Calculated properties

Crystal	Symmetry	Case	Theory	Remark	Result	measured
Al2Te3	Cc	at 2 GPa	PBEsol	doubtful	mean high-frequency relative permittivity 9.426; long-wavelength refractive index n$_{∞}$ averaged over polarisation directions 3.070	-
CdZrF$_{6}$	Fm$\bar{3}$m	-	r2SCAN	-	mean high-frequency relative permittivity 2.035; long-wavelength refractive index n$_{∞}$ averaged over polarisation directions 1.427; optical birefringence (extraordinary minus ordinary) 0.000	-
RbPbI$_{3}$	I4/mcm	-	PBEsol	-	mean high-frequency relative permittivity 5.699; long-wavelength refractive index n$_{∞}$ averaged over polarisation directions 2.387	RbPbI3 (Pnma): electronic permittivity = 4.82 (film, refractive index from interference)
Rb2SiF2Cl4	C2/m	-	PBEsol	-	mean high-frequency relative permittivity 2.470; long-wavelength refractive index n$_{∞}$ averaged over polarisation directions 1.572	-
AgZn$_{2}$AlTe$_{4}$	I$\bar{4}$2m	-	PBEsol	doubtful	mean high-frequency relative permittivity 9.222; long-wavelength refractive index n$_{∞}$ averaged over polarisation directions 3.037	-
Li$_{2}$CaMgBr$_{4}$Cl$_{2}$	P1	-	r2SCAN+D3(BJ)	-	mean high-frequency relative permittivity 3.040; long-wavelength refractive index n$_{∞}$ averaged over polarisation directions 1.744	-
RbAuSeTe$_{2}$	C2/c	-	r2SCAN	doubtful	mean high-frequency relative permittivity 9.017; long-wavelength refractive index n$_{∞}$ averaged over polarisation directions 3.003	-
PbSnO$_{3}$	R$\bar{3}$	-	r2SCAN	-	mean high-frequency relative permittivity 4.204; long-wavelength refractive index n$_{∞}$ averaged over polarisation directions 2.050; optical birefringence (extraordinary minus ordinary) -0.097	-
BaCaLaNbO$_{6}$	Cm	-	PBEsol	-	mean high-frequency relative permittivity 4.866; long-wavelength refractive index n$_{∞}$ averaged over polarisation directions 2.206	-
Rb$_{2}$SCl$_{4}$I$_{2}$	I4/mmm	-	r2SCAN+D4	doubtful	mean high-frequency relative permittivity 7.250; long-wavelength refractive index n$_{∞}$ averaged over polarisation directions 2.693	-
SiCN$_{2}$	Pmn2$_{1}$	ε$_{biax}$ = +2% in the (001) plane	r2SCAN+D3(BJ)-ATM	-	mean high-frequency relative permittivity 5.150; long-wavelength refractive index n$_{∞}$ averaged over polarisation directions 2.269	-
NaCd$_{2}$InSe$_{2}$S$_{2}$	Fmm2	-	r2SCAN	-	mean high-frequency relative permittivity 5.240; long-wavelength refractive index n$_{∞}$ averaged over polarisation directions 2.289	-
Na2TlAsSe4	I-42m	-	PBEsol	-	mean high-frequency relative permittivity 6.961; long-wavelength refractive index n$_{∞}$ averaged over polarisation directions 2.638	-
InAl$_{2}$P$_{2}$Sb	I$\bar{4}$m2	-	PBEsol	doubtful	mean high-frequency relative permittivity 10.69; lattice thermal conductivity at room temperature, averaged over x, y and z 24.73 W m⁻¹ K⁻¹; lattice thermal conductivity κ$_{⊥}$ (normal to c) at room temperature 28.10 W m⁻¹ K⁻¹; direction-averaged lattice contribution to the thermal conductivity at room temperature with every element isotopically pure 24.99 W m⁻¹ K⁻¹; long-wavelength refractive index n$_{∞}$ averaged over polarisation directions 3.269	-
Pt2IBr3	P1	-	PBEsol	doubtful	mean high-frequency relative permittivity 8.707; long-wavelength refractive index n$_{∞}$ averaged over polarisation directions 2.951	-
MgPb$_{4}$S$_{5}$	Immm	-	r2SCAN	doubtful	mean high-frequency relative permittivity 11.39; long-wavelength refractive index n$_{∞}$ averaged over polarisation directions 3.376	-
Y$_{2}$LuAlO$_{6}$	R$\bar{3}$	-	r2SCAN	-	mean high-frequency relative permittivity 3.986; long-wavelength refractive index n$_{∞}$ averaged over polarisation directions 1.997; optical birefringence (extraordinary minus ordinary) -0.133	-
Cs$_{4}$TlI$_{3}$Cl$_{2}$	P1	-	r2SCAN	-	mean high-frequency relative permittivity 2.780; long-wavelength refractive index n$_{∞}$ averaged over polarisation directions 1.667	-
Fr2KScI6	Fm-3m	on the lattice of Fr2KYI6	PBEsol	-	mean high-frequency relative permittivity 3.553; long-wavelength refractive index n$_{∞}$ averaged over polarisation directions 1.885; optical birefringence (extraordinary minus ordinary) 0.000	-
NaCd2InSeS3	Cm	-	PBEsol	doubtful	mean high-frequency relative permittivity 5.755; long-wavelength refractive index n$_{∞}$ averaged over polarisation directions 2.399	-
Cs$_{2}$CaMgBi$_{2}$	P$\bar{4}$m2	-	PBEsol	doubtful	mean high-frequency relative permittivity 8.295; lattice thermal conductivity at room temperature, averaged over x, y and z 1.348 W m⁻¹ K⁻¹; lattice thermal conductivity κ$_{⊥}$ (normal to c) at room temperature 1.673 W m⁻¹ K⁻¹; lattice thermal conductivity in the c direction at room temperature 0.698 W m⁻¹ K⁻¹; direction-averaged lattice contribution to the thermal conductivity at room temperature with every element isotopically pure 1.361 W m⁻¹ K⁻¹; long-wavelength refractive index n$_{∞}$ averaged over polarisation directions 2.880	-
CdTe	R3m	-	r2SCAN	doubtful	mean high-frequency relative permittivity 7.351; long-wavelength refractive index n$_{∞}$ averaged over polarisation directions 2.711	CdTe (F-43m): electronic permittivity = 7.1, refractive index = 2.84 (at 1000 nm, 295 K)
Al$_{8}$P$_{3}$As$_{4}$Sb	Pm	-	r2SCAN+D3(BJ)-ATM	doubtful	mean high-frequency relative permittivity 8.182; long-wavelength refractive index n$_{∞}$ averaged over polarisation directions 2.860	-
Li$_{2}$ZnGeTe$_{4}$	I$\bar{4}$2m	-	r2SCAN	doubtful	mean high-frequency relative permittivity 7.361; long-wavelength refractive index n$_{∞}$ averaged over polarisation directions 2.713	-
Cs$_{2}$GeF$_{2}$Cl$_{4}$	I4/mmm	-	PBEsol	-	mean high-frequency relative permittivity 2.619; long-wavelength refractive index n$_{∞}$ averaged over polarisation directions 1.618; optical birefringence (extraordinary minus ordinary) -0.065	-
LaLuCu2O2Se2	P4mm	+2% biaxial strain in the (100) plane	r2SCAN	doubtful	mean high-frequency relative permittivity 7.300; long-wavelength refractive index n$_{∞}$ averaged over polarisation directions 2.702	-
LiCa$_{4}$B$_{3}$N$_{6}$	Im$\bar{3}$m	using the LiSr$_{4}$B$_{3}$N$_{6}$ cell parameters	PBEsol	-	mean high-frequency relative permittivity 4.315; long-wavelength refractive index n$_{∞}$ averaged over polarisation directions 2.077; optical birefringence (extraordinary minus ordinary) 0.000	-
HfZr2PbO8	I-42m	-	r2SCAN	-	mean high-frequency relative permittivity 5.408; long-wavelength refractive index n$_{∞}$ averaged over polarisation directions 2.325; optical birefringence (extraordinary minus ordinary) -0.153	-
Ag$_{2}$Au$_{2}$SnPbO$_{4}$	C2	ε$_{biax}$ = +0.5% in the (001) plane	r2SCAN	doubtful	mean high-frequency relative permittivity 7.690; long-wavelength refractive index n$_{∞}$ averaged over polarisation directions 2.773	-
hexagonal Y$_{2}$O$_{3}$	P$\bar{3}$m1	ε$_{biax}$ = +1.6% in the (0001) plane	LDA	-	mean high-frequency relative permittivity 4.491; long-wavelength refractive index n$_{∞}$ averaged over polarisation directions 2.119; optical birefringence (extraordinary minus ordinary) -0.029	unstrained Y2O3 (Ia-3): electronic permittivity = 3.7 (from n squared); unstrained Y2O3 (cubic C-type (bixbyite), Ia-3): refractive index = 1.89 (at 1050 nm)
SrMgAsO4F	C2/c, #15	-	r2SCAN+D3(BJ)-ATM	-	mean high-frequency relative permittivity 2.784; long-wavelength refractive index n$_{∞}$ averaged over polarisation directions 1.669	-
K$_{3}$NaC$_{4}$N$_{4}$	Fmm2	-	r2SCAN	-	mean high-frequency relative permittivity 2.058; long-wavelength refractive index n$_{∞}$ averaged over polarisation directions 1.435	-